GGA-PBEsol run on Sc2BC2 in No. 139, ε_biax = +0.75% in the (001) plane finished: unit-cell parameter a = 3.326 Å, cell length c = 10.60 Å, crystal density = 3.534 g/cm3, ⟨dNN⟩ = 1.773 Å, d_min(C–first shell) = 1.483 Å, longest C bond length in the first coordination shell = 1.483 Å; vs measured: unstrained Sc2BC2 (I4/mmm): a = 3.326, c = 10.674 Å (diffraction)
SevenNet-0 (machine-learned potential) run on InGa3Al4N2Sb6 in No. 8 finished: mean atomic volume = 27.3 Å³ per atom
GGA-PBEsol run on Mg3ZnCd2S4Se2 in No. 1 finished: computed minimum direct band gap = 2.030 eV
GGA-PBEsol run on Y3IrCuNiAl3 in P-62m finished: D(E) averaged from about 0.4 eV below to about 0.4 eV above EF = 0.784 states/eV per atom
DFT-LDA run on CsRbLi2Te2 in No. 99 finished: lowest zone-center optical phonon frequency (negative if imaginary) = 54.12 cm^-1
HSE06+D3(BJ) run on C7H5Br2NO2 in No. 2, external pressure of 3 GPa finished: computed minimum direct band gap = 3.744 eV, directionally averaged hole effective mass (harmonic mean) = 2.253 m_0
DD-r²SCANH run on C10H10Cl4N2Pt in No. 12 finished: computed minimum direct band gap = 3.198 eV
PET-MAD-S 1.6 (machine-learned potential) run on BaHgAsF in No. 129 finished: c44 = 19.49 GPa, Poisson's ratio (Voigt–Reuss–Hill average) = 0.300, aggregate compressional wave velocity VP = 2.998 km s⁻¹, aggregate shear-wave velocity VS = 1.602 km s⁻¹, elastic Debye temperature θD = 185.7 K
GGA-PBEsol run on CaPdSi2Ge in No. 107 finished: formation energy from the elements = -0.56 eV per atom
r²SCAN run on barium lithium orthosilicate (Li2BaSiO4) in No. 121, ε_biax = +1% in the (100) plane finished: photon energy at which the absorption coefficient reaches 10 μm⁻¹ = 6.656 eV, reflectance at 589 nm = 7.507 %, index of refraction at 589 nm = 1.755, k at 589 nm = 0.000, index of refraction at 193 nm = 2.179, k at 193 nm = 0.087
RPA@PBEsol run on Pt2Mo-type VNi2 in No. 71 (remark: doubtful: it includes the strain energy of another functional's geometry) finished: formation energy from the elements = -0.21 eV per atom
r²SCAN run on Cd4SnSe2Te3 in No. 44 finished: formation energy from the elements = -0.45 eV per atom